DFT results

r2SCAN+rVV10 gives a free-standing 2D crystal of Sn2Pt2S3Se5 in #6 (number of layers: 1) (remark: doubtful) an IP of 6.26 eV.
PW91 predicts that the (100) surface of ZrO2 in P42/nmc (7.2 Å film) has an IP of 5.79 eV.
PBE gives the (100) surface plane of NaLaTi2O6 in #121 (5.5 Å thick) an IP of 5.51 eV.
r²SCAN gives the (010) surface plane of Cs6InAs3 in #11 (12.9 Å thick) an IP of 1.77 eV.
PBE+D4 gives the (11-20) surface plane of CuGaAsBr in #160 (6.1 Å thick) an IP of 5.25 eV.
vdW-DF-C09 predicts that the (001) surface of GeSiO4 in P21 (7.0 Å film) has an IP of 7.96 eV.
HSE06@PBE predicts that Hf at the Zr position (next to 4 S and 4 Se) in a sheet of ZrSeS2 (1 out of 8) (remark: doubtful) has an IP of 6.18 eV.
HSE06 predicts that a sheet of BiSbSe2Te in R3m (3 layers) (remark: doubtful) has an IP of 5.73 eV.
PBEsol gives a free-standing 2D crystal of Pb2SeS an IP of 4.40 eV.
vdW-DF gives a sheet of InTe in R3m (1 layer) an IP of 5.42 eV.
HSEsol gives a sheet of NiPO3 in C2/m (1 layer) (remark: not the ground state; doubtful: the step to a band edge, which was taken from another method's bands, may not hold here) an IP of 8.48 eV.
HSEsol gives a free-standing 2D crystal of SnPtS4 an IP of 6.76 eV.
HSE06@PBE gives the (0001) surface plane of Na3As-type Na3P (4.4 Å thick) (remark: doubtful: the k-mesh, or the interpolation on it, may be too coarse) an IP of 3.00 eV.
r²SCAN predicts that the (11-20) surface of Ga2NP in P3m1 (7.0 Å film) has an IP of 5.51 eV.
LDA predicts that a free-standing 2D crystal of MgNSe3 in #148 (number of layers: 1) has an IP of 5.70 eV.
r²SCAN predicts that the (001) surface plane of KNa2SbS4 in #121 (11.7 Å thick) has an IP of 6.44 eV.
HSE06@PBE gives the (11-20) surface plane of Ga2AlP2As in #156 (5.9 Å thick) an IP of 5.77 eV.
revPBE+D3(BJ) predicts that the (10-10) surface plane of wurtzite GeC in #186 (H-terminated 8.4 Å slab) has an IP of 4.40 eV.
PBE+D3(BJ) gives a free-standing 2D crystal of PtS2 in #164 (number of layers: 1) an IP of 6.36 eV.
PW91 predicts that the (101) surface plane of TlSe-type TlInTe2 (5.4 Å thick) has an IP of 4.80 eV.
HSE06 predicts that a sheet of HfZr3Se4Te4 has an IP of 5.04 eV.
In the lab, ZrS2 (P-3m1) shows an ionisation energy of 6.9 eV (single crystal, (001) face, photoemission threshold). LDA predicts that a free-standing 2D crystal of ZrS2 in #186 (3L) (remark: doubtful) has an IP of 6.44 eV.
Experiment gives CdSe (P63mc) an ionisation energy of 6.65 eV. WC predicts that the (11-20) surface plane of hexagonal CdSe (8.6 Å thick) has an IP of 5.81 eV.
PBE predicts that the (100) surface plane of Al5P4As in #82 (13.2 Å thick) has an IP of 5.06 eV.